Computed values

Crystal; Space group; Case; Functional; Average volume per atom [A^3/atom]; measured
wurtzite InP; P63mc; -0.8% uniaxial strain along [1-100]; DFT (PBEsol); 25.3; unstrained InP (F-43m): volume = 25.03 Å³/atom (diffraction)
Ba2VNbO6; P4/mmm, #123; uniaxial strain ε = +1.5% along [001]; MACE-MPA-0 (machine-learned potential); 14.1; -
SnSi7; Pmm2; at 2 GPa; DFT (PBEsol); 21.1; -
ThGa2; P6/mmm, #191; (0001)-plane biaxial strain: +0.75%; r2SCAN meta-GGA; 22.4; unstrained ThGa2 (P6/mmm): volume = 22.17 Å³/atom (diffraction)
In3GaN4; P-43m; -; GFN1-xTB (tight binding); 16.1; -
Sn5Ge7; P3; -; DFT-LDA; 26.3; -
HfNiGe2; Pmn21; +2.4% uniaxial strain along [001]; SevenNet-0 (machine-learned potential); 16.5; -
SnZnO2; P21/m, #11; -; PBE+D3(BJ); 15.1; -
hcp Ir; P63/mmc; -; DFT (PBE); 14.6; Ir (Fm-3m): volume = 14.15 Å³/atom (diffraction)
NaNb4O5F; P4/mmm, #123; (001)-plane biaxial strain: +1%; DFT (PBEsol); 12.9; -
Janus SnSSe; P3m1, #156; uniaxial strain ε = +3.6% along [11-20]; r²SCAN+D3(BJ); 25.0; -
AlP2; P6/mmm, #191; -; DFT (PBEsol); 15.3; -
VSiC2; P3m1, #156; -; PET-OMat-S (machine-learned potential); 11.1; -
Hf4TiCN4; R3m, #160; (10-10)-plane biaxial strain: -4.5%; SevenNet-0 (machine-learned potential); 10.9; -
chalcopyrite copper gallium diselenide; -; -; r2SCAN meta-GGA; 21.8; volume = 21.76 Å³/atom (293 K, diffraction)
Ga3AlAs3Sb; P3m1, #156; -; DFT (PBEsol); 24.3; -